[PBEsol] TaNa2NO6 (R32, #155): formation enthalpy = -1.38 eV per atom
[PBEsol] ordered GeS0.5Se0.5, sheet, ε = +4% along the shortest lattice translation, zero transverse strain (remark: without LO-TO splitting): maximum zone-center phonon frequency (no LO-TO splitting) = 321 cm-1
[PBEsol] VZnNaO4 (Cmcm, #63): cell volume per atom = 11.9 A^3/atom
[PET-OMat-S (machine-learned potential)] CuCa2S3 (P-6, #174) (remark: without LO-TO splitting): maximum zone-center phonon frequency (no LO-TO splitting) = 329 cm-1
[r2SCAN+rVV10] TaHfSr2O6 (I4/m, #87): calculated electronic band gap = 0.00 eV
[PBE] Ta4Nb4As3P5 (Pm): formation enthalpy = -0.86 eV per atom
[r2SCAN] ZrSiO4 (P-6m2), on the lattice of GeSiO4: mean nearest-neighbour (NN) spacing = 1.584 Å, avg. NN distance at the Zr site (4 neighbors) = 1.808 Å
[PBE+D3(BJ)] Al4Sr (I4/mmm, #139): density of states N(E) averaged over approximately EF ± 0.2 eV = 0.229 states/eV per atom
[PBEsol] Al2Cu9Ru (P-3m1, #164), P = 2.5 GPa: density of states N(E) averaged over approximately EF ± 0.4 eV = 0.470 states/eV per atom
[r2SCAN+D3(BJ)] orthorhombic SiSe2 (Ibam, #72): cell volume per atom = 28.0 A^3/atom [experiment: volume 28.25 Å³/atom (diffraction)]
[PBE] ordered Sn0.75Si0.25O2 (C2/m, #12), at the lattice parameters of Ge3SiO8: lowest q = 0 optical phonon frequency ν_opt (minus sign if imaginary) = 116.1 cm-1, average high-frequency dielectric constant = 3.868, mean long-wavelength refractive index = 1.967
[MACE-MPA-0 (machine-learned potential)] ZrMoN2 (P-6m2): formation enthalpy = -0.86 eV per atom
[PET-OMat-S (machine-learned potential)] AlInSc5N7 (Cm, #8): incompressibility = 190 GPa
[PBEsol] NiFe (R-3m): density of states N(E) averaged over approximately EF ± 0.2 eV = 0.981 states/eV per atom, average Fermi velocity = 3.432 10⁵ m/s, spin polarization around the Fermi energy = -31.79 %, largest local magnetic moment (spin contribution) = 2.253 μ_B [experiment: Fe0.5Ni0.5 (alloy, Fm-3m): ordered moment 2.54 μB (single crystal, for Fe, 300 K, disordered, neutron scattering)]
[r2SCAN] NbLi3S4 (P-43m, #215): incompressibility = 12 GPa
[BLYP] HfZr3 (P63/mmc), +1.6% biaxial strain in the (0001) plane: density of states N(E) averaged over approximately EF ± 0.2 eV = 0.933 states/eV per atom
[r2SCAN] ordered Na0.5Li0.5Se (P63/mmc, #194): cell volume per atom = 22.3 A^3/atom
[PET-OMAD-S (machine-learned potential)] GeSi2O6 (C2, #5), uniaxially strained by +2.4% along [001]: strain energy Es = 2.098 meV per atom, σ_uniaxial (tensile > 0) = 2.109 GPa
[r2SCAN] ZnCu2Ni (P4/mmm, #123): cell volume per atom = 11.6 A^3/atom [experiment: volume 12.01 Å³/atom (diffraction)]
[PBE] Nb3PbBa2O9 (P4/mmm, #123), P = 5 GPa: cell volume per atom = 13.5 A^3/atom
[PET-OMAD-S (machine-learned potential)] ordered Zr0.5Ti0.5N (R-3m, #166), uniaxially strained by -3.6% along [11-20], zero transverse strain: strain energy Es = 19.04 meV per atom, σ_uniaxial (tensile > 0) = -16.91 GPa
[PBE] SnRbBr3 (Pm-3m, #221), (111) plane strained biaxially by +1%, remaining dimensions unchanged: calculated electronic band gap = 0.68 eV
[PBEsol] Zr5HfN6 (C2/m, #12), -1% equibiaxial strain in (100): calculated electronic band gap = 0.00 eV
[PBE+D3(BJ)] ReWS2Se2 (P3m1, #156): density of states N(E) averaged over approximately EF ± 0.2 eV = 0.480 states/eV per atom
[HSEsol] Zn2Sn5O7 (C2/m, #12): calculated electronic band gap = 0.92 eV
[rVV10] ordered Sn0.5Ge0.5Se (P4mm, #99): formation enthalpy = -0.18 eV per atom
[PBEsol] GaCuSi2O6 (C2/c, #15): formation enthalpy = -2.20 eV per atom
[r2SCAN] Hf2CaO5 (Cmcm, #63), -0.75% equibiaxial strain in (001): strain energy Es = 1.763 meV per atom, avg. in-plane stress (+ = tension) = -2.399 GPa
[PBE] MnP-type NiSi (Pnma, #62), uniaxially strained by +2.4% along [001] (remark: without LO-TO splitting): maximum zone-center phonon frequency (no LO-TO splitting) = 400 cm-1 [experiment: NiSi (Pnma): highest zone-centre phonon 398 cm⁻¹ (film, Raman scattering at room temperature)]
[LDA] ZrO2 (P42/nmc): formation enthalpy = -3.88 eV per atom [experiment: ZrO2 (baddeleyite, P21/c): formation enthalpy -1097.5 kJ/mol (298.15 K)]
[PBEsol] Nb2SrBa3O9 (P-3m1, #164), uniaxially strained by +2% along [0001], zero transverse strain: calculated electronic band gap = 3.04 eV
[HSE06@PBE] Ga3SeS2 (C2/m, #12), +0.8% equibiaxial strain in (010): calculated minimum direct energy gap = 2.017 eV